Computed values

| compound | space group | case | theory | remark | result | experimental value |
|---|---|---|---|---|---|---|
| K2S | Fm-3m | - | GGA-PBEsol | - | formation energy -1.09 eV per atom | formation enthalpy = -380.6 kJ/mol (powder, 298.15 K, National Bureau of Standards selected value from evaluated thermochemical measurements) |
| KLaAg2I6 | R3 | - | r²SCAN | - | theoretical smallest direct gap 2.294 eV | - |
| Ir2InGa | P4/mmm | - | r²SCAN | - | lowest optical phonon at the zone centre (negative if imaginary) 65.46 cm⁻¹ | - |
| Pd2AuCu3 | P4/mmm | - | DFT-LDA | - | volume 12.9 Å³ per atom | - |
| Ga3GeCN3 | Pm | at a pressure of 3 GPa | HSE | - | theoretical band gap 3.35 eV | - |
| YZrBi | P4/nmm | - | GGA-PBEsol | - | volume 25.7 Å³ per atom | - |
| Ir2CuZn | P4mm | - | PET-MAD-S 1.6 (machine-learned potential) | without LO-TO splitting | highest zone-center phonon frequency 230 cm⁻¹ | - |
| AuLi3 | Pm-3m | - | GGA-PBEsol | - | formation energy -0.34 eV per atom | - |
| Pd2Tl3 | P-3m1 | - | HSE03 | - | bulk modulus 68 GPa | - |
| Ag2AsOF5 | Imm2 | - | HSE | - | theoretical smallest direct gap 3.314 eV | - |
| Rb2SeCl4I2 | I4/mmm | - | PET-MAD-S 1.6 (machine-learned potential) | - | volume 33.5 Å³ per atom | - |
| Ca2YZn3 | P4/mmm | - | optB88-vdW | - | theoretical band gap 0.00 eV | - |
| Ru2CuAl3 | P4/mmm | - | PET-MAD-S 1.6 (machine-learned potential) | - | volume 13.1 Å³ per atom | - |
| FePO | P2_1/c | - | GGA-PBEsol | - | density of states within about 0.4 eV of the Fermi level 0.643 states/eV per atom; spin polarisation near the Fermi level -74.47 %; largest spin moment on one atom 0.984 μB | - |
| LiCd2InSe2S2 | Fmm2 | - | GGA-PBEsol | doubtful | static dielectric constant 9.5 | - |
| Rb2V2Br5Cl | Amm2 | - | r²SCAN | not the ground state; doubtful | hole mass (harmonic mean over directions) 2.854 m_e | - |